Calculated properties

With r2SCAN meta-GGA, we obtain for Tc3N2 (space group R-3m) a mass per unit volume of 10.17 g/cm^3, an atomisation energy per atom of 5.80 eV/atom and a Fermi-level density of states of 0.492 per eV per atom.
Calculations on Mn2OSe (space group P4/mmm, tetragonal) with r2SCAN+rVV10 yield a transport spin polarization for the optimal current direction of 0.0 %, a maximum altermagnetic spin splitting of 0.00 eV, an average AM spin splitting of 0.000 eV and an E(lowest non-altermagnetic order) − E(lowest altermagnetic order) of -51.2 meV per magnetic atom.
With HSE06 hybrid DFT, we obtain for Cs2LiGaF6 (space group P-3m1) a cell volume per atom of 17.6 Å³ per atom. As measured, it has a volume of 17.20 Å³/atom (diffraction).
Calculations on Cs2TiSiS5 (space group P-1) with r2SCAN+rVV10 yield an E_form of -1.40 eV/atom.
With r2SCAN meta-GGA, we obtain for sodium tetrahydroxyborate (space group Cc, monoclinic) an electronic dielectric permittivity εel (r2SCAN meta-GGA) of 2.25.
Calculations on Ga2Zr4TiN3 (space group R3m, rhombohedral) with GGA-PBE yield a bulk modulus B of 159 GPa.
With r2SCAN+U, we obtain for Yb6Ni3Al7O24 (space group I-43d) (remark: the magnetic order is undecided) a magnetic moment of 0.00 Bohr magnetons per atom.
With HSE06 hybrid DFT, we obtain for ScCrO2(OH)2 (space group Fdd2, orthorhombic) a theoretical band gap of 4.67 eV.
With r2SCAN0, we obtain for SrMgF4 (space group Cmc21) a magnetic moment of 0.00 Bohr magnetons per atom.
Calculations on boron phosphide (space group P6_3/mmc, hexagonal) with GGA-PBE yield a cell volume per atom of 19.9 Å³ per atom. Experiment gives BP (F-43m) a volume of 11.68 Å³/atom (diffraction).
Calculations on Y6NiZn2 (space group Immm, orthorhombic) with r2SCAN meta-GGA yield a cell volume per atom of 25.8 Å³ per atom.
With r2SCAN+D4, we obtain for W3Te2S4 (space group Cm, monoclinic) a theoretical ΔE (lowest direct gap − fundamental gap, free-standing 1L) of 0.09 eV, an IP of the freestanding monolayer of 5.38 eV, a vacuum level offset ΔE_vac between the two sides of an isolated layer of 1.19 eV, a theoretical bulk-to-monolayer band-gap widening of 0.70 eV and an isolated-layer net areal moment density m/A of 0 μB per nm².
With r2SCAN meta-GGA, we obtain for MgZrNb2N4 (space group Pnnm) a cell volume per atom of 10.8 Å³ per atom.
With r2SCAN meta-GGA, we obtain for Y2Sn5 (space group Pmmn, orthorhombic) an E_form of -0.55 eV/atom.
Calculations on RbGdS2 (space group R-3m, rhombohedral) with GGA-PBE yield a magnetic moment of 0.00 Bohr magnetons per atom.
Calculations on CsCuSe (space group Cmcm, orthorhombic) with r2SCAN meta-GGA yield an E_form of -0.79 eV/atom.